DFT results

1. MoN2F4 (space group P-1), +1.6% uniaxial strain along [100]: r2SCAN+rVV10 (remark: without LO-TO splitting) top zone-centre optical mode 2417 cm^-1
2. SnZr2Se3Te3 (space group Cm): r2SCAN+rVV10 (remark: without LO-TO splitting) top zone-centre optical mode 234 cm^-1
3. FeIr7 (space group Fm-3m), at 10 GPa: DFT (PBEsol) (remark: not the ground state; without LO-TO splitting) top zone-centre optical mode 229 cm^-1
4. zinc germanate (space group Imma): r2SCAN meta-GGA (remark: without LO-TO splitting) top zone-centre optical mode 702 cm^-1; vs experiment: Zn2GeO4 (R-3): highest zone-centre phonon 802 cm⁻¹ (micro-Raman)
5. HfRuNiZn (space group Pmmm): optPBE-vdW (remark: without LO-TO splitting) top zone-centre optical mode 231 cm^-1
6. LiF (space group Fm-3m): DFT (PBEsol) (remark: without LO-TO splitting) top zone-centre optical mode 315 cm^-1; vs experiment: highest zone-centre phonon 305.2 cm⁻¹
7. TaNb4N5 (space group P-6m2): HSE06 hybrid DFT (remark: without LO-TO splitting) top zone-centre optical mode 653 cm^-1
8. LuAgO2 (space group P6_3/mmc): r2SCAN meta-GGA (remark: without LO-TO splitting) top zone-centre optical mode 661 cm^-1
9. SrGeSn2O6 (space group Imm2): DFT (PBEsol) (remark: doubtful: this method may have relaxed the cell to another structure than the given one; without LO-TO splitting) top zone-centre optical mode 717 cm^-1
10. ScWO4 (space group Cmmm), on the lattice of DyWO4: PET-OMat-S (machine-learned potential) (remark: without LO-TO splitting) top zone-centre optical mode 674 cm^-1
11. BaCaNi2Si2 (space group P4mm): MACE-MPA-0 (machine-learned potential) (remark: without LO-TO splitting) top zone-centre optical mode 278 cm^-1
12. PbSn4S5 (space group R-3m): BEEF-vdW (remark: without LO-TO splitting) top zone-centre optical mode 223 cm^-1
13. TiNiSb (space group P4/nmm): HSE06 hybrid DFT (remark: without LO-TO splitting) top zone-centre optical mode 249 cm^-1
14. NbAu (space group P4/nmm): HSE06 hybrid DFT (remark: without LO-TO splitting) top zone-centre optical mode 247 cm^-1
15. Mg4NbPN6 (space group Cm): DFT (PBEsol) (remark: without LO-TO splitting) top zone-centre optical mode 917 cm^-1
16. BaZnBiF (space group P4/nmm): PBEsol+D3 (remark: without LO-TO splitting) top zone-centre optical mode 244 cm^-1
17. CsRbPdH4 (space group Pmmm): WC (remark: without LO-TO splitting) top zone-centre optical mode 1831 cm^-1
18. Cs2SnF3Br (space group I4mm): SevenNet-0 (machine-learned potential) (remark: without LO-TO splitting) top zone-centre optical mode 413 cm^-1
19. HfZr2Cu (space group P4/mmm): r2SCAN meta-GGA (remark: without LO-TO splitting) top zone-centre optical mode 176 cm^-1
20. Cd5HgZn2S8 (space group P3m1): r2SCAN meta-GGA (remark: without LO-TO splitting) top zone-centre optical mode 330 cm^-1
21. MgCd3O4 (space group P-43m), +0.75% uniaxial strain along [110]: DFT (PBEsol) (remark: without LO-TO splitting) top zone-centre optical mode 489 cm^-1
22. Ti5Co (space group Cmmm): r2SCAN meta-GGA (remark: without LO-TO splitting) top zone-centre optical mode 275 cm^-1
23. In4NPAs2 (space group P3m1), -1.5% biaxial strain in the (10-10) plane: DFT (PBEsol) (remark: without LO-TO splitting) top zone-centre optical mode 497 cm^-1
24. SnTe2 (space group P63/mmc): DFT-LDA (remark: without LO-TO splitting) top zone-centre optical mode 138 cm^-1
25. Cs4SeTe (space group P4/mmm): DFT (PBEsol) (remark: without LO-TO splitting) top zone-centre optical mode 93 cm^-1
26. FeSnF6 (space group R-3): PET-OMat-S (machine-learned potential) (remark: without LO-TO splitting) top zone-centre optical mode 562 cm^-1
27. ZrNbV4 (space group F-43m), +1% uniaxial strain along [111]: DFT (PBEsol) (remark: without LO-TO splitting) top zone-centre optical mode 310 cm^-1
28. ScGa2Al2N5 (space group R3m): PET-OMat-S (machine-learned potential) (remark: without LO-TO splitting) top zone-centre optical mode 758 cm^-1
29. YScIn2N4 (space group P4mm), +1% biaxial strain in the (001) plane: DFT (PBEsol) (remark: without LO-TO splitting) top zone-centre optical mode 618 cm^-1
30. lead selenide (space group P6_3/mmc): DFT (PBEsol) (remark: without LO-TO splitting) top zone-centre optical mode 146 cm^-1
31. Ge7Sn9 (space group P3m1): DFT (PBEsol) (remark: without LO-TO splitting) top zone-centre optical mode 245 cm^-1
32. TiWNi2Zn2 (space group P-3m1): SevenNet-0 (machine-learned potential) (remark: without LO-TO splitting) top zone-centre optical mode 220 cm^-1